Q: What does LDA (VWN) give for CsCl-type AgSc?
A: The electronic density of states near the Fermi level (within about 0.2 eV) is 0.860 states/eV per atom, the Fermi-surface average of v<sub>F</sub> is 4.330 10⁵ m/s, the polarization-averaged intraband plasma energy is 4.915 eV and the ρ × λ (directional average) is 10.49 10⁻¹⁶ Ω m².

Task: estimate the DFT-PBE result for ε-H<sub>2</sub>Ti (+3.38% shear deformation between [001] and [110]).
Answer: calculated bandgap 0.00 eV
As measured, unstrained H2Ti (Fm-3m) has a band gap of 0 eV (metallic, no gap).

Q: What does GW (G0W0 from PBE) give for MgO<sub>3</sub>Zn<sub>2</sub> [#119]?
A: The calculated lowest direct bandgap is 2.968 eV.
In the lab, MgO3Zn2 (alloy, P63mc) shows a band gap of 3.99 eV (film, optical transmission).

Q: What does DFT-PBEsol give for AlInP<sub>2</sub> [#115] ((100) plane strained biaxially by +0.8%)?
A: The K<sub>0</sub> is 73 GPa.

Task: estimate the PET-OMAD-S (machine-learned potential) result for S<sub>2</sub>Si [#154].
Answer: volume per atom 21.0 A^3/atom
Experiment gives S2Si (I-42d) a volume of 21.34 Å³/atom (diffraction).

Q: What does HSE06@PBE give for AsB [#216] (keeping the BP lattice)?
A: The calculated bandgap is 1.68 eV.
When unstrained AsB (cubic, F-43m) is measured, the band gap is 1.81 eV.

Q: What does DFT-PBE give for Cd<sub>2</sub>HgS<sub>3</sub> [#156]?
A: The volume per atom is 26.3 A^3/atom.

Q: What does PET-OMat-S (machine-learned potential) give for Li<sub>2</sub>N<sub>2</sub>Zr [#164] (+1% uniaxial strain parallel to [11-20])?
A: The mean phonon thermal conductivity κ<sub>ph</sub> at a temperature of 300 K is 9.351 W/mK, the basal-plane (⊥ c) lattice thermal conductivity at T = 300 K is 11.32 W/mK, the c-axis component of the lattice thermal conductivity tensor at 300 K is 5.417 W/mK and the isotopically pure lattice thermal conductivity κ<sub>pure</sub> at 300 K, averaged over x, y and z is 9.554 W/mK.

Q: What does DFT-HSE06 give for In2GaAs3 [I-4m2]?
A: The calculated bandgap is 0.63 eV.

Q: What does DFT-PBEsol give for AgLa [#221]?
A: The electronic density of states near the Fermi level (within about 0.2 eV) is 1.065 states/eV per atom, the Fermi-surface average of v<sub>F</sub> is 4.676 10⁵ m/s, the polarization-averaged intraband plasma energy is 5.204 eV and the ρ × λ (directional average) is 10.17 10⁻¹⁶ Ω m².

Q: What does BLYP give for zinc-blende GeSi ((001) plane strained biaxially by +0.5%) (remark: doubtful)?
A: The electron effective mass is 0.14 m_0.

Task: estimate the DFT-PBEsol result for Au2CuIn [P3m1] (remark: doubtful).
Answer: electronic density of states near the Fermi level (within about 0.2 eV) 0.250 states/eV per atom

Q: What does DFT-PBEsol give for zinc-blende AlAs [F-43m] (-3% uniaxial strain along [111])?
A: The minimum optical phonon frequency ω<sub>min</sub> at the Γ point (imaginary modes negative) is 357.7 cm⁻¹, the mean phonon thermal conductivity κ<sub>ph</sub> at a temperature of 300 K is 71.78 W/mK, the basal-plane (⊥ c) lattice thermal conductivity at T = 300 K is 73.53 W/mK, the c-axis component of the lattice thermal conductivity tensor at 300 K is 68.27 W/mK and the isotopically pure lattice thermal conductivity κ<sub>pure</sub> at 300 K, averaged over x, y and z is 71.78 W/mK.
When unstrained AlAs (F-43m) is measured, the thermal conductivity is 84 W/(m K) (bulk, approximate value). When unstrained AlAs (zincblende, F-43m) is measured, the thermal conductivity is 0.91 W/(cm K) (300 K) and the thermal conductivity is 0.8 W/(cm K).

Task: estimate the DFT-PBE result for D022 Al<sub>3</sub>Ta.
Answer: volume per atom 15.9 A^3/atom
When Al3Ta (I4/mmm) is measured, the volume is 15.75 Å³/atom (293 K, diffraction).

Task: estimate the PBE+D3(BJ) result for AlBP<sub>2</sub> [#115] (pressurized to 10 GPa).
Answer: direction-averaged hole mass m<sub>h</sub> (harmonic mean) 0.317 m_0

Task: estimate the DFT-PBE result for zinc-blende ZnSe [F-43m] (-2% biaxial strain in the (001) plane).
Answer: calculated bandgap 1.14 eV
As measured, unstrained ZnSe (F-43m) has a band gap of 2.58 eV (298 K).

Q: What does PET-OMat-S (machine-learned potential) give for Na7LiSe4 [P-43m]?
A: The volume per atom is 25.8 A^3/atom.

Q: What does DFT-PBEsol give for B<sub>2</sub>NP [#115]?
A: The volume per atom is 8.6 A^3/atom.

Task: estimate the DFT-PBEsol result for CuO<sub>2</sub>Sc [#166] (keeping the CuInO<sub>2</sub> lattice) (remark: doubtful).
Answer: direction-averaged hole mass m<sub>h</sub> (harmonic mean) 1.035 m_0

Task: estimate the DFT (LDA) result for MgTl<sub>2</sub>Y<sub>3</sub> [#164].
Answer: electronic density of states near the Fermi level (within about 0.4 eV) 0.650 states/eV per atom, arithmetic mean of the Voigt and Reuss shear moduli 30.75 GPa, Young's modulus (Voigt–Reuss–Hill average) 79.81 GPa, highest Γ-point phonon frequency of the simulation cell 243.7 cm⁻¹, mixing enthalpy with respect to Pm-3m YTl and Pm-3m YMg -57.79 meV per atom and isotropic Poisson ratio (VRH) 0.298

Q: What does DFT-PBEsol give for CaMg2As2 [P-3m1] (at 3 GPa)?
A: The volume per atom is 21.8 A^3/atom.
In the lab, CaMg2As2 (P-3m1) at ambient pressure shows a volume of 23.26 Å³/atom (diffraction).

Q: What does PBE+D3 give for Ag<sub>2</sub>AlGaTe<sub>4</sub> [#82]?
A: The volume per atom is 30.9 A^3/atom.

Q: What does DFT-PBEsol give for ThCr2Si2-type As<sub>2</sub>BaNi<sub>2</sub> (remark: without LO-TO splitting)?
A: The highest-frequency Γ mode without LO–TO splitting is 250 cm⁻¹.
As measured, As2BaNi2 (I4/mmm) has a highest zone-centre phonon of 235.2 cm⁻¹ (tetragonal ThCr2Si2-type, single crystal, 300 K, polarised Raman scattering).

Task: estimate the PET-OMAD-S (machine-learned potential) result for rutile GeO<sub>2</sub> ((100) plane strained biaxially by +1.5%).
Answer: volume per atom 9.5 A^3/atom
In the lab, unstrained GeO2 (P42/mnm) shows a volume of 9.26 Å³/atom (diffraction).

Task: estimate the DFT-PBE result for Pt (biaxially strained by +2.4% in the (001) plane, cell otherwise fixed).
Answer: electronic density of states near the Fermi level (within about 0.2 eV) 1.998 states/eV per atom, Fermi-surface average of v<sub>F</sub> 3.862 10⁵ m/s, energy relative to the unstrained structure 28.94 meV per atom and average in-plane stress (σ<sub>xx</sub> + σ<sub>yy</sub>)/2 (tensile > 0) 11.00 GPa

Task: estimate the DFT-PBEsol result for Fe<sub>2</sub>GaV [#225] (remark: without LO-TO splitting).
Answer: highest-frequency Γ mode without LO–TO splitting 305 cm⁻¹

Task: estimate the DFT-PBEsol result for B1 CaSe.
Answer: calculated bandgap 1.87 eV
Experiment gives it a band gap of 3.85 eV (NaCl type, single crystal, 2 K, indirect, X conduction band to Γ valence band).

Task: estimate the PET-OMAD-S (machine-learned potential) result for IrPt<sub>3</sub> [#221].
Answer: polycrystalline transverse sound velocity 2.135 km/s and Debye temperature Θ<sub>D</sub> from the average sound velocity 291.2 K

Task: estimate the DFT-PBEsol result for rhombohedral KNbO3 [R3m].
Answer: Debye temperature Θ<sub>D</sub> from the average sound velocity 449.8 K

Q: What does DFT-PBEsol give for cubic ReO3 [Pm-3m] (at 20 GPa)?
A: The cell parameter a is 3.684 Å, the ρ is 7.778 g/cm^3, the average nearest-neighbor distance is 1.842 Å, the minimum distance from Re to its nearest neighbors is 1.842 Å, the largest Re–ligand distance in the first coordination shell is 1.842 Å and the volumetric strain is -6.443 %.
When ReO3 (D0_9, Pm-3m) at ambient pressure is measured, a = 3.8 Å and the density is 7.38 g/cm³.

Q: What does DFT-PBEsol give for Fe2ZrSi2 [I4/mmm]?
A: The cell parameter a is 3.807 Å, the cell length c is 9.262 Å, the ρ is 6.410 g/cm^3 and the average nearest-neighbor distance is 2.359 Å.

Q: What does DFT (LDA) give for Au?
A: The electronic density of states near the Fermi level (within about 0.4 eV) is 0.302 states/eV per atom.